Simulation summary

crystal & space group & case & functional & remark & highest optical phonon frequency at Γ [cm^-1] & expt. \\
\hline
hexagonal tantalum(III) nitride & P6_3/mmc & biaxially strained by -4.5% in the (0001) plane & optB88-vdW & without LO-TO splitting & 613 & - \\
Bi2Te2Se & - & freestanding sheet, ε_biax = +2.4% in plane & DFT-PBE & without LO-TO splitting & 144 & - \\
titanium(III) nitride & - & - & DFT (LDA) & without LO-TO splitting & 551 & - \\
cubic dicopper oxide & Pn-3m & (001)-plane biaxial strain: +2.4%, cell clamped out of plane & MACE-MPA-0 (machine-learned potential) & without LO-TO splitting & 548 & unstrained Cu2O (cuprite, Pn-3m): highest zone-centre phonon = 605 cm⁻¹ (single crystal, infrared reflectance with Kramers-Kronig transformation) \\
orthorhombic yttrium orthoniobate & Pmc2_1 & - & MACE-MPA-0 (machine-learned potential) & without LO-TO splitting & 720 & YNbO4 (M fergusonite (monoclinic), C2/c): highest zone-centre phonon = 815 cm⁻¹ (powder, Raman-active modes only, Raman spectroscopy) \\
InGaN2 & P3m1 & +2.4% uniaxial strain along [0001], other dimensions held & PET-OMAD-S+D3(BJ) (machine-learned potential) & without LO-TO splitting & 629 & - \\
W2MoSi6 & C222 & +1% biaxial strain in the (001) plane & CHGNet 0.3.0 (machine-learned potential) & without LO-TO splitting & 307 & - \\
tetragonal CaZn3O4 & I-42m & - & MACE-MPA-0 (machine-learned potential) & without LO-TO splitting & 468 & - \\
trigonal Ru2Ir5Co5 & P3m1 & - & PET-OMat-S (machine-learned potential) & without LO-TO splitting & 270 & - \\
chalcopyrite silver aluminum diselenide & - & with the lattice vectors of AgGaSe2 & DFT-PBE & without LO-TO splitting & 335 & - \\
wurtzite indium monoantimonide & - & - & PBE+D3 & without LO-TO splitting & 173 & InSb (zinc blende, F-43m): highest zone-centre phonon = 180 cm⁻¹ (Raman spectroscopy) \\
elemental silicon & - & - & WC & without LO-TO splitting & 508 & highest zone-centre phonon = 520.2 cm⁻¹ (diamond, single crystal, 298 K, Raman scattering) \\
trigonal ordered MgS0.5Te0.5 & P3m1 & - & DFT-PBEsol & without LO-TO splitting & 343 & - \\
trigonal ordered Cd0.5Zn0.5O & P3m1 & - & PET-MAD-S 1.6 (machine-learned potential) & without LO-TO splitting & 541 & - \\
trigonal ordered In0.25Ga0.75Se & P3m1 & - & PBE+D3(BJ) & without LO-TO splitting & 297 & - \\
InOOH-type HScO2 & - & - & DFT-PBEsol & without LO-TO splitting & 2640 & - \\
tetragonal ordered CdSe0.5Te0.5 & P-4m2 & biaxially strained by -2.4% in the (001) plane & bond-order (force field) & without LO-TO splitting & 224 & - \\
BPS4 & I222 & +2.4% biaxial strain in the (001) plane & CHGNet 0.3.0+D3(BJ) (machine-learned potential) & doubtful: it relaxed to a cell whose proportions differ from the given one's by over 8%; without LO-TO splitting & 430 & - \\
orthorhombic ordered Mg0.2Hg0.4Zn0.4S & Imm2 & - & MACE-MPA-0 (machine-learned potential) & without LO-TO splitting & 338 & - \\
tetragonal PbSnHf2O6 & P4/mmm & - & MACE-MPA-0 (machine-learned potential) & without LO-TO splitting & 747 & - \\
NiFe2 & Fm-3m & - & MACE-MPA-0 (machine-learned potential) & without LO-TO splitting & 229 & - \\
tetragonal MgScSe2I & I-4m2 & - & optB86b-vdW & without LO-TO splitting & 293 & - \\
monoclinic ScCu2AlO4 & P2/m & - & DFT-PBE & without LO-TO splitting & 693 & - \\
rhombohedral Pb9Si & R3m & - & PET-OMAD-S (machine-learned potential) & without LO-TO splitting & 254 & - \\